Simulation summary

With DFT-r2SCAN, we obtain for the (001) surface of YCo in I41/amd a WF of 2.96 eV.
Calculations on hexagonal YMn2Fe3 in P6mm, no. 183 with DFT-r2SCAN yield a mass density of 6.47 g/cc, a formation energy ΔE_cp relative to the most competing phases of 128 meV per atom, a cohesive energy of 4.02 eV atom⁻¹ and an electronic density of states at the Fermi level N(E_F) of 0.89 per eV per atom.
With r2SCAN+rVV10, we obtain for Zr3O7 in P-1 an enthalpy of formation of -3.39 eV atom⁻¹.
With r2SCAN+rVV10, we obtain for VSb3S6 in Pmn21 an enthalpy of formation of -0.52 eV atom⁻¹.
Calculations on monoclinic ZrO(C2O4) in C2/c, no. 15 with HSE06+D3 yield an atomic volume of 12.7 Å³ per atom.
With DFT-r2SCAN, we obtain for Ca2TiSe4 in P1 (remark: the magnetic order is undecided) a net spin moment of 0.02 μ_B/atom.
With r2SCAN+rVV10, we obtain for Rh2SbTe6 in R-3 (no spin) an atomic volume of 26.2 Å³ per atom.
With r2SCAN+U, we obtain for tetragonal NiReO4 in I41md, no. 109 a net spin moment of 0.17 μ_B/atom.
Calculations on LaYSiS5 in P21/c with r2SCAN+rVV10 yield a theoretical band-gap energy of 2.84 eV.
Calculations on monoclinic Y3MoN5 in C2/m, no. 12 with DFT-r2SCAN yield an atomic volume of 14.8 Å³ per atom.
Calculations on RbCl4F5 in I4/m with DFT-r2SCAN yield a K_0 of 7 GPa.
Calculations on cubic Zr3TaRe4 in Im-3m, no. 229 with DFT-r2SCAN yield a shear modulus of 96 GPa and a modulus of elasticity in tension of 253 GPa.
Calculations on trigonal Th2PON in P3m1, no. 156 with r2SCAN+rVV10 yield an enthalpy of formation of -2.60 eV atom⁻¹.
Measurements on RhBi2 (P21/c) find a volume of 24.14 Å³/atom (diffraction). With r2SCAN+rVV10, we obtain for triclinic RhBi2 in P-1, no. 2 an atomic volume of 25.4 Å³ per atom.
Calculations on orthorhombic Nb2SeS2 in C2221, no. 20 with r2SCAN+rVV10 yield an atomic volume of 19.1 Å³ per atom.
With r2SCAN+rVV10, we obtain for rhombohedral Ni3GaAs3 in R-3m, no. 166 an enthalpy of formation of -0.10 eV atom⁻¹.
With DFT-r2SCAN, we obtain for rhombohedral ReRu3Si4 in R3, no. 146 an enthalpy of formation of -0.55 eV atom⁻¹.
Calculations on monoclinic Ru3Ge2 in P21/m, no. 11 with DFT-r2SCAN yield an enthalpy of formation of -0.15 eV atom⁻¹.
Calculations on orthorhombic InVO4 with G0W0 from r2SCAN yield a theoretical direct–fundamental quasiparticle gap difference (G₀W₀, electron–hole interaction neglected) of 0.00 eV.
Experimentally, V6C5 (P3112) has a volume of 9.79 Å³/atom (diffraction). Calculations on trigonal V6C5 with DFT-r2SCAN yield an atomic volume of 9.7 Å³ per atom.
With DFT-r2SCAN, we obtain for ErMnSi in P4/nmm (remark: 4f moments left out) an energy advantage of parallel spin alignment over the best alternative arrangement of -154 meV per magnetic atom.
Calculations on trigonal LiPbMnTa2S5 in P3m1, no. 156 with DFT-r2SCAN yield a shear modulus of 31 GPa and a modulus of elasticity in tension of 83 GPa.
Calculations on monoclinic HfNbNi2 in Pm, no. 6 with DFT-r2SCAN yield an enthalpy of formation of -0.32 eV atom⁻¹.
With DFT-r2SCAN, we obtain for monoclinic Li2Ti2VN5 in Cc, no. 9 a theoretical band-gap energy of 1.45 eV.